Computed values

With r2SCAN, we obtain for AlCdLa2 (space group P4/mmm, No. 123) (remark: without LO-TO splitting) a highest optical phonon frequency at Γ of 204 cm^-1.
Calculations on Mg2NiZn3 (space group R-3m) with r2SCAN (remark: without LO-TO splitting) yield a highest optical phonon frequency at Γ of 300 cm^-1.
With r2SCAN, we obtain for Ag2SeSnTe2 (space group Cmc21, No. 36) a computed E_gap of 0.17 eV.
With HISS+SOC, we obtain for MoSSe (space group Cm, No. 8) (+1.5% biaxial strain parallel to (100)) a computed E_g (direct) of 1.647 eV.
With MACE-MPA-0 (machine-learned potential), we obtain for Cr6N2PdPt (space group Fm-3m, No. 225) a VRH shear modulus G of 85.04 GPa, a modulus of elasticity (Hill average) of 214.8 GPa, a highest Γ-point phonon frequency of the simulation cell of 496.0 cm^-1, a ν_VRH of 0.263, a v_L (polycrystal) of 5.282 km/s and a transverse elastic wave velocity in the polycrystal of 2.997 km/s.
With HSE06, we obtain for Cd2SeSn2Te3 (space group R3m, No. 160) (with the lattice vectors of Pb2Sn2SeTe3) (remark: doubtful: the cells may differ in a second way, such as a distortion that only some of them made, so their differences needn't come from the stated change) a computed E_gap of 0.00 eV.
Calculations on FLuSe (space group P4/nmm, No. 129) (with the lattice vectors of LaSeF) with PBEsol yield a computed E_g (direct) of 1.468 eV.
Calculations on Ge4IrNi (space group P4/mmm, No. 123) with MS0 yield a V/N of 15.9 Å³/atom.
With PBEsol, we obtain for AgF8LuSr2 (space group I4/mmm, No. 139) a V/N of 14.8 Å³/atom.
Calculations on CaAl2Si2O8 (space group P-3) with PBEsol yield a lowest Γ-point phonon frequency excluding acoustic modes (imaginary reported as negative) of 114.9 cm^-1, an ε_∞ (isotropic average) of 2.690, a directionally averaged long-wavelength refractive index of 1.640 and a n_e − n_o of 0.008. In experiments on CaAl2Si2O8 (P-1), the size of the birefringence is 0.01334 (at 589 nm, universal stage). In experiments on CaAl2Si2O8 (anorthite, P-1), the refractive index is 1.5832 (at 589 nm, single value listed).
Calculations on wurtzite mercuric selenide with Stillinger-Weber (force field) yield a V/N of 28.1 Å³/atom. Experiment gives HgSe (F-43m) a volume of 28.07 Å³/atom (diffraction).
Calculations on HgP2Rb4 (space group R-3m, No. 166) with HISS yield a computed E_gap of 1.57 eV.
With PET-MAD-S 1.6 (machine-learned potential), we obtain for Pb7S2SeTe4 (space group R3m, No. 160) a B_0 of 44 GPa.
With rMS-RPBEl, we obtain for V2ZrN (space group Cmmm) a V/N of 13.5 Å³/atom.
Calculations on S5SeTi3 (space group R3, No. 146) with r2SCAN+D3(BJ) yield a V/N of 19.6 Å³/atom.
With LDA, we obtain for CsCl-type InPd an electronic density of states near the Fermi level (within about 0.4 eV) of 0.331 states/eV per atom.
With LAK, we obtain for Hf3Fe2Ni (space group P4/mmm) (+3% uniaxial strain along [100]) an electronic density of states near the Fermi level (within about 0.2 eV) of 0.789 states/eV per atom.
With HSE06, we obtain for BaHfAu2Ga2 (space group Amm2) a V/N of 23.0 Å³/atom.
With PBEsol, we obtain for NiAs-type AuSn a lowest Γ-point phonon frequency excluding acoustic modes (imaginary reported as negative) of 53.57 cm^-1.
Calculations on BaNb2O6 (space group C2/m) with PBEsol yield a VRH shear modulus G of 40.49 GPa, a modulus of elasticity (Hill average) of 105.3 GPa, a ν_VRH of 0.301, a v_L (polycrystal) of 5.329 km/s and a transverse elastic wave velocity in the polycrystal of 2.845 km/s.
Calculations on aluminium nitride (space group F-43m, No. 216) (+1.5% strain applied along the [111] axis) with GW (G0W0 from HSE06) yield a computed E_gap of 5.28 eV. In experiments on unstrained AlN (zincblende, F-43m), the band gap is 5.34 eV.
With PBEsol, we obtain for Au2Sn2Sr (space group P21/m, No. 11) a V/N of 24.6 Å³/atom.
Calculations on trilithium antimonide (space group Fm-3m, No. 225) (+1% biaxial strain parallel to (001)) with PBEsol yield a computed E_g (direct) of 2.362 eV. Experimentally, Li3Sb (Fm-3m) has a smallest direct gap of 3.1 eV (film, optical).
Calculations on Cl6InK3 (space group R-3, No. 148) with HSE06 yield a V/N of 31.7 Å³/atom. Experiment gives Cl6InK3 (P21/c) a volume of 27.65 Å³/atom (295 K, diffraction).